Simulation summary

CaAl2O4 (P2_1/m) by r2SCAN+rVV10 -> volume 10.2 Å³ per atom; vs measured: CaAl2O4 (P21/c): volume 12.76 Å³/atom (diffraction)
Co2Ni7 (P-31m) by r2SCAN meta-GGA -> volume 10.5 Å³ per atom